Simulation summary

| formula | space group | system | theory | remark | result | observed |
|---|---|---|---|---|---|---|
| Pb₄Sn(CO₃)₅ | P1 | - | r2SCAN | - | magnetization M 0.0 μB/atom | - |
| BiScNb₂O₈ | C2 | - | r2SCAN | - | enthalpy of formation -2.8 eV/atom | - |
| CaSeO₂ | P1 | element: Se | r2SCAN, with a core hole | - | average Se 3d5/2 binding energy (core-hole method) 56.19 eV; site-to-site spread in Se 3d5/2 binding energy (max − min) 5.88 eV | - |
| LuSnSbO₆ | P312 | temperature: 300, carriers: electrons, doping: 19 | r2SCAN | - | μe (AMSET, 300 K, second-best axis) 91 cm² V⁻¹ s⁻¹; fraction of electron scattering due to polar phonons in the pure crystal at 300 K 97 %; electron mobility at n = 10¹⁹ cm⁻³ and 300 K (AMSET) 89 cm² V⁻¹ s⁻¹; electron conductivity σn at 300 K (10¹⁹ electrons/cm³, AMSET) 143 S/cm; peak dimensionless figure of merit for electron carriers at 300 K with an assumed phonon thermal conductivity κph 0.08; CBM deformation potential E_def 6.8 eV | - |
| ScSn2SbO8 | P2 | - | r2SCAN | - | magnetization M 0.0 μB/atom | - |
| NaScI₃ | P6₃22 | - | r2SCAN+rVV10 | - | volume per atom 35 A^3/atom | - |
| BaTaNbO₆ | Pc | - | r2SCAN | - | piezoelectric d coefficient for hydrostatic loading 12.2 pC/N; largest shear component of the piezoelectric tensor dij 39.4 pC/N; maximum thickness-shear electromechanical coupling coefficient k² 12.4 % | - |
| Y₂CSe | R3̄m | - | r2SCAN | - | volume per atom 20 A^3/atom | - |
| GaTeI | P2₁/c | - | HSE06 | - | theoretical VBM–CBM gap 2.5 eV | - |
| LuTiO3Cl | C2/m | - | r2SCAN | without LO-TO splitting | highest optical phonon frequency at Γ 765 cm⁻¹ | - |
| LaCd2SbO6 | P21 | - | r2SCAN | - | conduction-band effective mass 0.32 mₑ | - |
| Sb2O3 | P21 | - | HSE06 | - | theoretical lowest direct bandgap 3.91 eV | Sb2O3 (orthorhombic, Pccn): optical gap 3.3 eV |
| CaZnBeN₂ | P3m1 | - | r2SCAN | - | theoretical VBM–CBM gap 2.3 eV | - |
| Sn₃(PO₄)F₃ | R3 | - | r2SCAN+rVV10 | - | frequency of the highest optical mode at q = 0 neglecting LO–TO splitting 1051 cm⁻¹; scattering efficiency S of the strongest band at Raman shifts from 120 to 400 cm⁻¹ 61.5 10⁻⁹ per cm and steradian; total Raman efficiency S_tot in the 120–400 cm⁻¹ window without LO lines 186.4 10⁻⁹ per cm and steradian; fraction of the full spectrum's integrated Raman intensity due to the strongest line from 120 to 400 cm⁻¹ 11 % | highest zone-centre phonon 1058 cm⁻¹ (powder, FTIR absorption in KBr) |
| ScI₂Cl | C2/m | - | HSE06 | - | theoretical VBM–CBM gap 3.1 eV | - |
| Nd4Cu3As8 | P-42m | - | r2SCAN | 4f moments left out | magnetization M 0.0 μB/atom | - |